DFT-HSE06 predicts that Bi4Si3O12 [I-43d] has a computed band gap Eg of 5.35 eV. When Bi4Si3O12 (I-43d) is measured, the optical gap is 4.35 eV (single crystal, transmission cut-off wavelength). DFT-r2SCAN predicts that HfMo2O6 [#14] has a modulus of rigidity (G) of 122 GPa and a tensile modulus of 317 GPa. r²SCAN+U predicts that pyrochlore Ho2Mn2O7 (remark: 4f moments left out) has a largest atomic magnetic moment of 2.70 Bohr magnetons, a magnetic polarization J of 0.58 T and an E(lowest non-FM order) − E(FM) of 5 meV per magnetic atom. Experimentally, Ho2Mn2O7 (Fd-3m) has a saturation moment per atom of 1.218 μB (powder, 5 K, magnetization versus field). r²SCAN+rVV10 gives In3SbSe3 [P3m1] a B0 of 26 GPa. DFT-r2SCAN predicts that NaLa2Th2B [P-3m1] has a formation enthalpy of 0.02 eV per atom. DFT-PBEsol predicts that NbO5Sb [#9] has a formation enthalpy of -2.02 eV per atom. DFT-r2SCAN gives AlPt5Sc2 [#55] an average energy of a set of vacancies of 0.68 eV. DFT-r2SCAN predicts that F10RbY3 [#225] has a net magnetization of 0.00 Bohr magnetons per atom. DFT-r2SCAN predicts that La2O6TiV [#14] has a B0 of 176 GPa. DFT-r2SCAN predicts that BiNa2NbO6 [#148] has a formation enthalpy of -2.00 eV per atom. rev-vdW-DF2 predicts that orthorhombic GeS has a crystal density of 4.16 g/cc and an energy relative to competing phases of 30 meV per atom. In the lab, it shows a density of 4.2 g/cm³ (orthorhombic, B16 type). r²SCAN+rVV10 gives a (31-1)-oriented surface of Se2SnSr [#12] a surface energy σ of 0.35 J/m^2.